* GaZnAu2Y4 (R-3m): r²SCAN B_0 79 GPa
* Cu4Pt3 (R3m), (0001)-plane biaxial strain: -1%: MEAM (force field) atomic volume 13.4 A^3/atom
* SrAl2S4 (I422): DD-r²SCANH calculated energy band gap 5.71 eV
* Nb11Ta (Immm), (010)-plane biaxial strain: +0.5%: PBEsol atomic volume 17.5 A^3/atom
* B1 niobium monocarbide: HISS average DOS within approximately ±0.2 eV of the Fermi level 0.267 states/eV per atom, mean carrier speed at the Fermi energy 11.12 10⁵ m/s
* γ′-Co3Ta: rSCAN atomic volume 11.7 A^3/atom; vs measured: volume = 12.36 Å³/atom (diffraction)
* ScAgZnAl (F-43m): mBEEF enthalpy of formation -0.40 eV per atom
* Ag3PS4 (I-42m), -2% biaxial strain in the (001) plane: r²SCAN energy relative to the unstrained structure 2.791 meV/atom, average in-plane normal stress (+ tensile, − compressive) -1.018 GPa
* titanium dioxide(B) (C2/m): HLE17 calculated energy band gap 2.80 eV; vs measured: band gap = 3.0 eV (TiO2 (B), n-type)
* ScBi3Ru2O9 (C2/m), at 5 GPa: HSE06 calculated energy band gap 0.00 eV
* HfScNO2 (Imma), P = 2.5 GPa: r²SCAN reciprocal of the direction-averaged inverse hole effective mass 0.395 m_e
* MnGeF4 (C2/c): PBEsol+DMFT largest lasting magnetic moment of any d shell in the paramagnetic regime 4.912 μ_B, maximum equal-time d-shell moment 4.921 μ_B
* Fe4BaO7 (P6_3/m): HSE06 (remark: not the ground state) highest spin magnetic moment among all atomic sites 4.212 μ_B
* PtMoSe2Te2 (P-3m1): vdW-DF-cx (remark: doubtful: it includes the strain energy of another functional's geometry) enthalpy of formation -0.16 eV per atom
* SrPb4Te5 (R-3m), (0001)-plane biaxial strain: -1.6%: HSE06 calculated lowest direct band-gap energy E_dir 1.477 eV
* YAu3B2 (P6/mmm): r²SCAN B_0 157 GPa
* AlIn6N5Sb2 (R3m): PET-OMAD-S (machine-learned potential) atomic volume 18.8 A^3/atom
* Mn4TiTaB2 (Amm2), +2.4% uniaxial strain parallel to [100]: PBEsol a-axis lattice constant 6.756 Å, b lattice parameter 2.904 Å, unit cell dimension c 8.686 Å, density 9.165 g/cc, avg. NN distance r_NN 2.162 Å, min. B–1NN distance 2.092 Å
* WMoGeSi3 (P4mm): LAK calculated energy band gap 0.00 eV
* LiCs2NF6 (Fm-3m), P = 9 GPa: HSE06 a-axis lattice constant 8.068 Å, density 5.069 g/cc, avg. NN distance r_NN 2.059 Å, min. N–1NN distance 1.807 Å, largest N–ligand distance in the first coordination shell 1.807 Å, change in cell volume -14.18 %
* Ta2Ag2Se5S (Cm), -2% uniaxial strain parallel to [010]: r²SCAN average DOS within approximately ±0.2 eV of the Fermi level 0.055 states/eV per atom, energy relative to the unstrained structure 3.824 meV/atom, uniaxial stress (+ tensile, − compressive) -2.787 GPa
* ordered Al0.5Ga0.5N (P3m1): AM05 average electron effective mass 0.23 m_e
* Sn2Cu3Ag3 (R3m): SCAN (remark: doubtful: it includes the strain energy of another functional's geometry) enthalpy of formation 0.10 eV per atom
* NiPt2CoW2 (P4mm): PBEsol lowest zone-center optical phonon frequency (negative if imaginary) 77.02 1/cm
* Nb (Pm-3n): PBEsol+SOC calculated energy band gap 0.00 eV; vs measured: Nb (phase not stated): band gap = 0 eV (a metal, no gap)
* LiLuO2 (P6_3/mmc): r²SCAN enthalpy of formation -3.10 eV per atom
* cubic antiperovskite Ca3SiO: MACE-MPA-0 (machine-learned potential) enthalpy of formation -1.53 eV per atom
* Tl2Zn4NbTa (P4/mmm): PBEsol calculated energy band gap 0.00 eV
* Au2AsSe (R-3m): MS-B86bl (remark: doubtful: it includes the strain energy of another functional's geometry) enthalpy of formation 0.09 eV per atom
* GeH3Cl (Cmc21), at 2 GPa: r²SCAN+D3(BJ) lowest zone-center optical phonon frequency (negative if imaginary) 57.67 1/cm
* HfAu4 (I4/m): r²SCAN calculated energy band gap 0.00 eV
* ordered GeS0.5Se0.5 (Pmn2_1), (010)-plane biaxial strain: +0.8%: rev-vdW-DF2 (remark: doubtful) average electron effective mass 0.27 m_e